Calculated properties

Compound; Space group; System; Theory; Calculated band gap [eV]; measured
Hf2ZnAl3; R-3m; -; HISS; 0.00; -
InAl3P2Sb2; Cm; -2% biaxial strain in the (001) plane; r²SCAN+SOC; 0.99; -
In₂Ga₃As₃Bi₂; R3m, rhombohedral; lattice fixed to that of In₂Ga₃As₃Sb₂; r2SCAN; 0.00; -
YLa₂F₃At₆; Cm, monoclinic; -; HISS; 3.30; -
Mo₂YB₆; P6/mmm, hexagonal; lattice fixed to that of YNb₂B₆; PBEsol; 0.00; -
Co₂TiGe; Fm-3m, cubic; (110) in-plane biaxial strain of -1%; r2SCAN; 0.00; -
silver thiophosphate; Pmn2₁, orthorhombic; (100) in-plane biaxial strain of +1%; HISS; 2.74; unstrained Ag3PS4 (Pmn21): optical gap 2.43 eV (at room temperature, by diffuse reflectance)
LaTiTaO6; P-31c; -; GW (G₀W₀@r²SCAN); 5.55; -